First-principles data

| Crystal | Symmetry | Method | Volume [Å³ per atom] | observed |
|---|---|---|---|---|
| Cd6S4TeSe | Cm | optB88-vdW | 23.0 | - |
| COTi2 | R-3m | MACE-MPA-0 (machine-learned potential) | 10.1 | - |
| beta-quartz silica | - | DFT (PBEsol) | 13.8 | volume = 13.23 Å³/atom (diffraction) |
| Fe2P-type dinickel phosphide | - | DFT (PBE) | 11.2 | volume = 11.17 Å³/atom (diffraction) |
| BaNa2O4Sn | P-1 | DFT (PBEsol) | 15.5 | - |
| MnCo3B4 | Pm | SevenNet-0 (machine-learned potential) | 7.9 | - |
| HfO2 | P21212 | MACE-MPA-0 (machine-learned potential) | 11.0 | HfO2 (P21/c): volume = 11.53 Å³/atom (diffraction) |
| rutile MoO2 | P42/mnm | DFT (PBE) | 11.6 | volume = 11.02 Å³/atom (diffraction) |
| As2BiMg6Sb | Fmm2 | DFT (PBE) | 27.4 | - |
| zincblende aluminum phosphide | F-43m | rSCAN | 20.5 | - |
| ordered AlP0.4As0.6 | R3m | SevenNet-l3i5 (machine-learned potential) | 22.3 | - |
| MnSb4 | P-1 | MACE-MPA-0 (machine-learned potential) | 27.3 | - |